Computed values

formula	symmetry	case	method	remark	result	observed
fergusonite NbYO4	-	-	HSE06@PBE	-	computed electronic band gap 5.7 eV	optical gap 4.4 eV (luminescence excitation spectrum)
ordered Sn0.5Ge0.5	P21/m	neutral missing Ge atom (v_Ge) (next to 4 Sn), 24 atoms per supercell	GGA-PBE	-	average outward breathing displacement of the defect's nearest neighbours -0.429 Å; maximum host-atom displacement 1.064 Å	-
beta1-ZnNi	-	(110) facet, 3.8 Å thick layer	GGA-PBE	-	surface energy 1.5 J/m2	-
Ta3Zr2	R-3m	-	GGA-PBEsol	-	unit-cell edge length a 4.755 Å; c lattice constant 14.64 Å; crystallographic density Dx 12.60 g/cm^3; mean distance to the closest neighbouring atom 2.865 Å; closest atom–atom distance 2.854 Å	-
Ga2Al3P3As2	Imm2	-	PET-MAD-S 1.6 (machine-learned potential)	-	lowest zone-centre optic mode frequency (negative when imaginary) 80.35 cm-1	-
HfO2	P42/nmc	(100) surface, 3.6 Å film	r²SCAN	-	CBM depth below vacuum 2.1 eV	HfO2 (phase not stated): electron affinity 2.7 eV
CoMgO2	Pc	neutral missing O atom (v_O) (next to 3 Co and 1 Mg), 32 atoms per supercell	r²SCAN	-	computed largest energy gap near the Fermi level 1.025 eV; computed occupied-unoccupied gap 1.025 eV	-
Zr2GeSiO8	Cmm2	neutral missing Zr atom (v_Zr) (site 2 of 2), 24 atoms per supercell	GGA-PBE	-	net spin magnetization integrated over the cell 3.926 μB; maximum local spin moment 0.339 μB	-
KSn2AsBr2	P-6m2	-	r²SCAN	-	formation energy per atom -0.8 eV per atom	-
SnPb2ZnO5	P3m1	N substituting for O (N_O) (site 2 of 5), substituted fraction x = 1/20	rev-vdW-DF2	doubtful: the moment doesn't fit the electron count, so bands are partly filled on this k-mesh	net spin magnetization integrated over the cell 0.558 μB; maximum local spin moment 0.065 μB	-
demicheleite-(Cl) (BiSCl)	Pnma	neutral S-on-Cl antisite, 24-atom cell	PBE0	doubtful	computed largest energy gap near the Fermi level 1.823 eV	undoped BiSCl (Pnma): band gap 1.89 eV (experimental value quoted from Springer Materials)
Hf3As2	C2/m	-	SevenNet-l3i5 (machine-learned potential)	-	compression modulus 131 GPa	-